crystal, space group, case, theory, remark, result, measured
YIn2AlSb4, I4/mmm, -, LAK, -, calculated band gap 0.00 eV, -
HfTi3Si2C6, No. 156, +2.4% strain applied along the [11-20] axis, B3PW91, -, calculated smallest direct gap 1.890 eV, -
Pb4Sb6S13, P1, -, rVV10, -, hole mass (harmonic mean over directions) 1.105 m_e, -
NbMo3S7Se, No. 156, -, rVV10, -, volume 19.2 Å³/atom, -
FeO4, No. 15, at 1.5 GPa, HSE06+D3, doubtful: two programs disagree under rev-vdW-DF2, calculated smallest direct gap 1.895 eV, -
Sc5In2N7, No. 12, "38% unlike-species pairs, C2/m ordering", DFT (PBEsol), -, hole mass (harmonic mean over directions) 0.851 m_e, -
Nb2Re2Se5Te3, No. 156, cell parameters taken from Pt2Re2Se5Te3, rev-vdW-DF2, -, density of states within about 0.4 eV of the Fermi level 0.716 states/eV per atom; spin polarisation near the Fermi level 3.34 %, -
Ta3Ti3WIr5, No. 35, -, HSE06 hybrid DFT, -, calculated band gap 0.00 eV, -
BaSbO3, No. 12, +0.75% strain applied along the [001] axis, mTASK, -, calculated smallest direct gap 2.418 eV, "unstrained BaSbO3 (breathing-distorted cubic perovskite, Fm-3m): smallest direct gap 2.54 eV (powder, 300 K, diffuse reflectance spectroscopy)"
Fe6Pd5Ni, Immm, -, MACE-MPA-0 (machine-learned potential), without LO-TO splitting, highest zone-center phonon frequency 219 cm-1, -
Au2In2Bi, No. 156, -, r2SCAN meta-GGA, -, volume 25.4 Å³/atom, -
PbHg4SeTe4, No. 44, -, r2SCAN-L, -, volume 37.3 Å³/atom, -
Na4SrCS, No. 187, -, DFT (PBEsol), -, volume 23.3 Å³/atom, -
delafossite YCuO2, No. 166, -2.4% (10-10) biaxial strain, HSE06 hybrid DFT, -, lattice constant a 3.553 Å; lattice constant c 16.71 Å; density 5.146 g/cm³; mean distance to the nearest neighbour 1.908 Å; shortest distance from O to its first shell of neighbours 1.796 Å; longest distance from O to its first shell of neighbours 1.796 Å, "unstrained YCuO2 (3-layer polytype, R-3m): a = 3.53, c = 17.13 Å (powder)"
Mg2PbZnTe4, No. 6, +1% strain applied along the [100] axis, PET-MAD-S 1.6 (machine-learned potential), -, "energy relative to the unstrained cell 0.329 meV/atom; uniaxial stress, positive in tension 0.316 GPa", -
Ti3Fe2Pd, No. 123, +1% (001) biaxial strain, r2SCAN meta-GGA, -, volume 13.8 Å³/atom, -
WCo3, No. 123, -, rVV10+SOC, -, calculated band gap 0.00 eV, -
CaPdSnGe, R3m, -, vdW-DF2, -, volume 26.0 Å³/atom, -
RaNiCl6, R-3m, -, BEEF-vdW, -, lowest optical phonon at the zone centre (negative if imaginary) -36.79 cm⁻¹, -
SrCoCuGe2, No. 119, cell parameters taken from SrPdCuGe2, r2SCAN meta-GGA, -, calculated band gap 0.00 eV, -
AuGeSb, No. 216, -, PET-OMat-S (machine-learned potential), -, formation energy 0.03 eV/atom, -
Sc2Fe2CoAl, C2/m, -1% biaxial strain in the (100) plane, DFT (PBEsol), -, "density of states within about 0.2 eV of the Fermi level 0.770 states/eV per atom; spin polarisation near the Fermi level -9.26 %; largest spin moment on one atom 1.602 μB; energy relative to the unstrained cell 1.759 meV/atom; mean in-plane stress, positive in tension -1.980 GPa", -
Cs2NaRuC6N6, No. 225, -, DFT (PBEsol), -, formation energy -0.08 eV/atom, -
CdCrSi4O10, P4/ncc, -, HSE06 hybrid DFT, -, bulk modulus 114 GPa, -
LaGdNi4Ga2, No. 187, at 8 GPa, r2SCAN meta-GGA, -, density of states within about 0.2 eV of the Fermi level 0.517 states/eV per atom; spin polarisation near the Fermi level 2.68 %; largest spin moment on one atom 6.825 μB, -
Ca2C, No. 225, -, HSE06 hybrid DFT, -, calculated smallest direct gap 0.831 eV, -
Hg2Mg2S3Te, No. 8, -, HSE06 hybrid DFT, -, calculated smallest direct gap 1.124 eV; median energy of the optical transitions 5.806 eV, -
YScAu2Cd2, P4/mmm, "+3% biaxial strain in the (110) plane, other dimensions held", SevenNet-0 (machine-learned potential), -, "energy relative to the unstrained cell 20.07 meV/atom; mean in-plane stress, positive in tension 4.521 GPa", -
Ga2Al4Sb3As3, No. 156, -, HSEsol, -, calculated band gap 0.89 eV, -
Fe2PdB2, No. 127, -, HSE06 hybrid DFT, -, net magnetic moment 1.13 μB/atom, -
SrHfO3, Cmcm, -, DFT (PBEsol), doubtful, hole mass (harmonic mean over directions) 1.784 m_e, -
Pb2MnTe4, R-3m, -, r2SCAN meta-GGA, -, density of states within about 0.2 eV of the Fermi level 0.471 states/eV per atom; spin polarisation near the Fermi level 51.64 %; largest spin moment on one atom 4.050 μB, -